Simulation summary

formula; symmetry; theory; remark; V/N [Å³/atom]; measured
C15 NbCr2; No. 227; vdW-DF-cx; -; 13.6; volume = 14.13 Å³/atom (diffraction)
B1 CrN; -; r2SCAN+D3; -; 8.8; volume = 8.92 Å³/atom (diffraction)
scheelite CaWO4; -; BLYP; -; 14.0; volume = 13.03 Å³/atom (diffraction)
monoclinic europium tungsten oxide Eu2W3O12; No. 15; r2SCAN0; -; 13.8; volume = 13.89 Å³/atom (diffraction)
gamma-Si3N4; -; OFR2; -; 8.3; Si3N4 (P63/m): volume = 10.39 Å³/atom (150 K, diffraction)
Mn3Ta2O8; I41/a; B3LYP; -; 12.3; volume = 11.81 Å³/atom (100 K, diffraction)
orthorhombic europium gallium selenide EuGa2Se4; No. 70; r2SCANh; -; 26.6; volume = 26.18 Å³/atom (diffraction)
hexagonal zirconium germanide Zr5Ge3; No. 193; PET-OMat (a learned potential that was trained on PBE), at its own relaxed structure and not DFT's; -; 20.0; -
YGa; Cmcm; HSE; -; 24.0; volume = 23.79 Å³/atom (diffraction)
orthorhombic ZrGeTe4; No. 36; HSE06+D3; -; 27.3; volume = 29.04 Å³/atom (150 K, diffraction)
monoclinic NbS2Cl2; No. 12; DFT-LDA; -; 20.3; volume = 21.75 Å³/atom (diffraction)
LaIn3; Pm-3m; r²SCAN; -; 27.1; -
rutile GeO2; P42/mnm; optB86b-vdW; -; 9.5; volume = 9.21 Å³/atom (diffraction)
γ-InSe; No. 160; SCAN; -; 30.2; -
NiCO3; R-3c; vdW-DF2; -; 9.7; volume = 8.98 Å³/atom (diffraction)
hemimorphite (Zn4Si2O7(OH)2·H2O); -; MS2; -; 11.5; volume = 11.46 Å³/atom (70 K, diffraction)
half-Heusler GdPdBi; -; vdW-DF3-opt2; -; 25.3; -
cubic HoRh2 intermetallic; No. 227; SCAN; -; 17.0; volume = 17.06 Å³/atom (diffraction)
EuCdGeSe4; Ama2; BLYP; -; 30.4; -
NdPO4; P21/c; SCAN; -; 12.2; volume = 12.14 Å³/atom (diffraction)
1T-NiTe2; No. 164; r²SCAN; -; 23.4; volume = 22.94 Å³/atom (diffraction)
β-SrCN2; No. 166; PBE0; -; 17.2; volume = 17.12 Å³/atom (293 K, diffraction)
tetragonal strontium oxide SrO2; No. 139; HSE; -; 14.0; volume = 13.76 Å³/atom (diffraction)
rutile-type MnF2; -; r2SCAN+D3; D3 may have made this false; 12.9; volume = 13.11 Å³/atom (diffraction)
C40 NbSi2; P6222; SCAN; -; 14.5; volume = 14.60 Å³/atom (diffraction)
orthorhombic neodymium telluride Nd2Te3; No. 62; rev-vdW-DF2; -; 32.2; volume = 31.72 Å³/atom (153 K, diffraction)
tetragonal cerium vanadium oxide CeVO4; No. 141; vdW-DF3-opt2; -; 14.3; volume = 14.62 Å³/atom (diffraction)
geversite (PtSb2); -; r2SCAN-L; -; 23.4; volume = 22.28 Å³/atom (diffraction)
sulvanite-type Cu3NbS4; -; RPBE; -; 22.4; volume = 20.80 Å³/atom (294 K, diffraction)
rock-salt CaSe; -; BLYP; -; 27.5; -
cubic Zr3Al intermetallic; No. 221; PBE0; -; 20.8; volume = 21.18 Å³/atom (diffraction)
B2 ScAl; -; AM05; -; 18.7; -